Simulation summary

cotunnite-type SnCl2 in Pnma was studied in BEEF-vdW, where its a-axis lattice constant equals 8.381 Å, its b lattice parameter equals 4.362 Å and its lattice constant c equals 10.191 Å. Measurements on SnCl2 (Pnma) find a = 7.793, b = 4.43, c = 9.207 Å (diffraction, on the paper's own axes).

Within r²SCAN+D3, Pd2HfIn in Fm-3m is found to have an a-axis lattice constant of 6.513 Å. As measured, it has a = 6.534 Å (polycrystal, powder X-ray diffraction).

Within DFT-PBE, barium thorium selenide (Ba$_3$ThSe$_7$) in Imm2 is found to have an a-axis lattice constant of 5.869 Å, a b lattice parameter of 12.597 Å and a lattice constant c of 9.619 Å.

antifluorite Li$_{2}$S in Fm$\bar{3}$m, no. 225 was studied in optB86b-vdW, where its a-axis lattice constant equals 5.679 Å. As measured, it has a = 5.7 Å (fluorite).

Within B3LYP, ferroelectric TaLiO$_{3}$ is found to have an a-axis lattice constant of 5.174 Å and a lattice constant c of 13.910 Å. Experimentally, TaLiO3 (R3c) has a = 5.154, c = 13.783 Å (single crystal).

Cs2CdGe3S8 in P212121 was studied in r²SCAN+D3, where its a-axis lattice constant equals 7.437 Å, its b lattice parameter equals 12.415 Å and its lattice constant c equals 17.128 Å. In experiments on it, a = 7.419, b = 12.51, c = 17.084 Å (293 K, diffraction, on the paper's own axes).

rock-salt SrTe in Fm-3m was studied in LAK, where its a-axis lattice constant equals 6.783 Å. As measured, SrTe (Fm-3m) has a = 6.65 Å (rock salt).

MoNa$_{2}$O$_{4}$ in Fd$\bar{3}$m, no. 227 was studied in DFT-PBE, where its a-axis lattice constant equals 9.218 Å. As measured, it has a = 9.12 Å (spinel).

orthorhombic ZnCu$_{2}$SiS$_{4}$ was studied in DFT (LDA), where its a-axis lattice constant equals 7.202 Å, its b lattice parameter equals 6.285 Å and its lattice constant c equals 6.014 Å. When ZnCu2SiS4 (Pmn21) is measured, a = 7.437, b = 6.4, c = 6.139 Å (single crystal, 296 K, single-crystal X-ray diffraction, on the paper's own axes).

orthorhombic Ni$_{4}$B$_{3}$ was studied in r²SCANh, where its a-axis lattice constant equals 11.809 Å, its b lattice parameter equals 2.966 Å and its lattice constant c equals 6.490 Å. Measurements on it find a = 11.954, b = 2.982, c = 6.568 Å (diffraction, on the paper's own axes).

Zn$_{2}$MoO$_{7}$Te in P2$_{1}$, no. 4 was studied in hybrid DFT (HSE06), where its a-axis lattice constant equals 5.168 Å, its b lattice parameter equals 8.629 Å, its lattice constant c equals 7.329 Å and its angle β between lattice vectors a and c equals 100.62 degrees.

Within RPBE, VAgCs$_{2}$S$_{4}$ in Fddd, no. 70 is found to have an a-axis lattice constant of 5.984 Å, a b lattice parameter of 14.902 Å and a lattice constant c of 25.939 Å. When VAgCs2S4 (Fddd) is measured, a = 5.846, b = 13.943, c = 24.241 Å (on the paper's own axes).